DFT results

With the study of adsorption in HSE06+D4 (starting from r²SCAN+rVV10's structures), we obtain for the (010) face of LiBiO2 (space group Ibam, orthorhombic) an adsorption energy of CO by HSE06+D4 of -0.20 eV.
With r²SCAN+rVV10, we obtain for CuIn31P32 (space group P-43m, cubic) a shear modulus of 26 GPa and a Young's modulus of 69 GPa.
With RPBE, we obtain for the (111) face of Pd7Cd4Ga6 (space group Im-3m, cubic) (remark: on the Pd6Cd4Ga3 side of (111), next to Ga and Pd) a barrier to splitting gaseous N2 in RPBE of 3.28 eV and a transition-state energy for splitting N2 in RPBE of 3.283 eV.
Calculations on Sr2GaNbO6 (space group I4/m, tetragonal) with r²SCAN+rVV10 yield a magnetic moment of 0.00 μB per atom.
With HSE06 hybrid DFT, we obtain for Ca2Zn2As3 (space group C2/m, monoclinic) a theoretical least direct gap of 0.86 eV and a theoretical band gap with spin-orbit coupling of 0.81 eV.
Calculations on Mg2CdTeSe2 (space group Cmc21, orthorhombic) with HSE06 hybrid DFT yield a magnetic moment of 0.00 μB per atom.
With r2SCAN meta-GGA, we obtain for the (010) face of Tb2Ni2In (space group Cmmm, orthorhombic) (non-spin-polarized) a work function of 4.29 eV.
With r2SCAN meta-GGA, we obtain for a neutral O vacancy (VO) in Sc2Zr8O19 (space group P-4m2, tetragonal) (remark: unsure) a change of the net moment by a vacancy of 0.00 μB.
Calculations on Ag3BiSe3 (space group P-31m, trigonal) with HSE06 hybrid DFT yield a theoretical band gap of 0.98 eV.
With r²SCAN+rVV10, we obtain for PbTe3 (space group P4/mmm, tetragonal) a shear modulus of 14 GPa and a Young's modulus of 39 GPa.
With r2SCAN meta-GGA, we obtain for In3GaAl8P12 (space group P1, triclinic) a magnetic moment of 0.00 μB per atom.
With r²SCAN+U, we obtain for NiTi5Nb18O36 (space group P3, trigonal) (remark: the magnetic order is undecided) a largest atomic moment of 1.67 μB and a magnetisation of 0.00 T.
With r2SCAN meta-GGA, we obtain for the (312) face of Nb6ReAu (space group Pm-3, cubic) a work function of 3.94 eV.
With r2SCAN meta-GGA, we obtain for the (10-11) surface of La7Ti8MoSb8O48 (space group P312) (remark: may be polar) a surface energy of 0.89 J/m².
Calculations on C49 TiSi2 (space group Cmcm, orthorhombic) with DFT-LDA yield a bulk modulus of 148 GPa. When TiSi2 (Fddd) is measured, the bulk modulus is 148.9 GPa (single crystal, Hill average of Nakamura's measured elastic constants).
With PBE0, we obtain for Zr7Ge(P2O7)8 (space group P-1, triclinic) a theoretical band gap of 7.04 eV.